Calculations on Nb4Mo3Ru (Pmmm) (+2% biaxial strain in the (001) plane) with PET-OMat-S (machine-learned potential) yield a volume of 17.0 Å³ per atom. Calculations on AsIn$_2$O$_8$V (I$\bar{4}$, tetragonal) with AM05 yield a volume of 11.0 Å³ per atom. Calculations on brownmillerite Sr2In2O5 (Ima2) with r²SCAN yield a volume of 15.7 Å³ per atom. In the lab, Sr2In2O5 (Ima2) shows a volume of 15.46 Å³/atom (diffraction). Calculations on LiNbO3-type ZnTiO3 (R3c) (+2.4% uniaxial strain along [0001]) with r²SCAN yield a volume of 10.4 Å³ per atom. With EAM (force field), we obtain for fluorite-type gold dialuminide (-1% (111) biaxial strain) a volume of 20.2 Å³ per atom. Experimentally, unstrained AuAl2 (Fm-3m) has a volume of 18.00 Å³/atom (diffraction). With GGA-PBEsol, we obtain for CdCu$_7$O$_8$ (P3m1, trigonal) a volume of 11.6 Å³ per atom. Calculations on ordered Hf$_{0.5}$Zr$_{0.5}$ZnGa$_2$ (I4/mmm, tetragonal) (+1% (110) biaxial strain) with GGA-PBEsol yield a volume of 16.3 Å³ per atom. Calculations on Mn2Ni2PdCu (I4mm) with PET-OMat-S (machine-learned potential) yield a volume of 12.8 Å³ per atom. With r²SCAN, we obtain for Ge3Se2Te (P2/m) a volume of 23.7 Å³ per atom. Calculations on Cd$_2$PbSe$_4$Zn (P1, triclinic) (Cm-type order, 46% pairs of dissimilar atoms) with HSE yield a volume of 29.2 Å³ per atom. Calculations on ordered Cd$_{0.25}$Hg$_{0.25}$Zn$_{0.5}$S (Aem2, orthorhombic) with Stillinger-Weber (force field) yield a volume of 22.3 Å³ per atom. Calculations on MoN$_2$Ta$_3$ (P3m1, trigonal) (-1.5% (0001) biaxial strain) with r2SCAN+SOC yield a volume of 12.9 Å³ per atom. Calculations on Ta2CrFeRu2 (C2/m) (+1.5% uniaxial strain along [100]) with r²SCAN (remark: doubtful) yield a volume of 14.6 Å³ per atom. With r²SCAN, we obtain for Al$_5$As$_4$In$_2$Sb$_3$ (R3m, rhombohedral) (uniaxially strained by +0.75% along [0001]) a volume of 27.3 Å³ per atom. With HSE, we obtain for SrMgAg2In2 (P-3m1) (-0.5% biaxial strain in the (0001) plane) a volume of 25.1 Å³ per atom. With GGA-PBEsol, we obtain for BiF$_6$Mn (R$\bar{3}$, rhombohedral) (remark: doubtful: it relaxed to a cell whose proportions differ from the given one's by over 8%) a volume of 17.3 Å³ per atom.